Calculated properties

ScBrCl (P63mc) by r2SCAN+rVV10 (remark: the magnetic order is undecided) → magnetic moment 0.00 μB per atom
Mn2Co4Ga (Immm) by r2SCAN meta-GGA → density 8.56 g/cm³, energy above competing phases 16 meV/atom, states at Fermi level 0.65 per eV per atom
Au4MoTe4 (P2_1) by r2SCAN+rVV10 → density 9.36 g/cm³, energy above competing phases 81 meV/atom, cohesive energy 3.53 eV/atom, states at Fermi level 0.01 per eV per atom
Be2AsN3 (Cmc2_1) by r2SCAN+rVV10 → density 4.37 g/cm³, energy above competing phases -38 meV/atom, cohesive energy 4.95 eV/atom
half-Heusler YNiSb by r2SCAN meta-GGA → volume 21.1 Å³ per atom; vs expt.: volume 20.96 Å³/atom (diffraction)
ZnBeSi2N4 (I-4) by r2SCAN meta-GGA → shear modulus 151 GPa, Young's modulus 370 GPa
Ba3B2Se6 (R-3c) by r2SCAN meta-GGA → volume 30.4 Å³ per atom
MgSn3As2Br2 (R3m) by r2SCAN+rVV10 → volume 28.1 Å³ per atom
Mo2SiO7 (C2) by r2SCAN+rVV10 → largest atomic moment 0.40 μB, magnetisation 0.00 T, lead of parallel spins over the best other order -24 meV per magnetic atom
K3LiMgTi4Te9 (P3m1) by r2SCAN meta-GGA → largest atomic moment 0.94 μB, magnetisation 0.00 T, lead of parallel spins over the best other order -11 meV per magnetic atom
Fe3ScRh2O9 (P63/mcm) by r2SCAN+U → bulk modulus 206 GPa
Al2HfN3 (Cmc21) by r2SCAN meta-GGA → density 6.61 g/cm³, energy above competing phases 293 meV/atom, cohesive energy 6.09 eV/atom, states at Fermi level 0.22 per eV per atom
IrAsS5 (P2_1) by the learned potential PET-MAD, at its own relaxed structure and not DFT's → volume in a learned potential, at its own relaxed structure 21.94 Å³ per atom, formation energy in a learned potential, at its own relaxed structures -0.219 eV per atom, energy above rivals in a learned potential, at its own relaxed structures 80 meV per atom
(111)-oriented MnPd4Ag surface (P4/mmm) by r2SCAN meta-GGA → work function 4.55 eV
CaZnSnN2 (R-3m) by r2SCAN meta-GGA → density 5.66 g/cm³, energy above competing phases 140 meV/atom, cohesive energy 3.65 eV/atom, states at Fermi level 0.17 per eV per atom
Sr2Mo2O5 (Cmmm) by r2SCAN meta-GGA → formation energy -2.36 eV per atom
(110)-oriented PtTiO4 surface (Cmmm) by r2SCAN meta-GGA → surface energy 1.59 J/m²
Cs2MnCl7 (I4/mmm) by HSE06 hybrid DFT (remark: the magnetic order is undecided) → largest atomic moment 3.69 μB, magnetisation 0.00 T, lead of parallel spins over the best other order 0.0 meV per magnetic atom
LiReO4 (F-43m) by HSE06 hybrid DFT → computed least direct gap 6.15 eV
LaCoGe (P4/nmm) by r2SCAN meta-GGA → formation energy -0.60 eV per atom
Mg4V3O7 (R-3) by r2SCAN+U → computed least direct gap 2.42 eV
CuMoS2 (P2_1/m) by r2SCAN+rVV10 → volume 16.2 Å³ per atom
Sn2GeO4 (Pc) by r2SCAN+rVV10 → formation energy -1.61 eV per atom
Mn2MoSi (Fm-3m) by anisotropic Eliashberg theory in r2SCAN → superconducting temperature by anisotropic Eliashberg theory in r2SCAN 0.0 K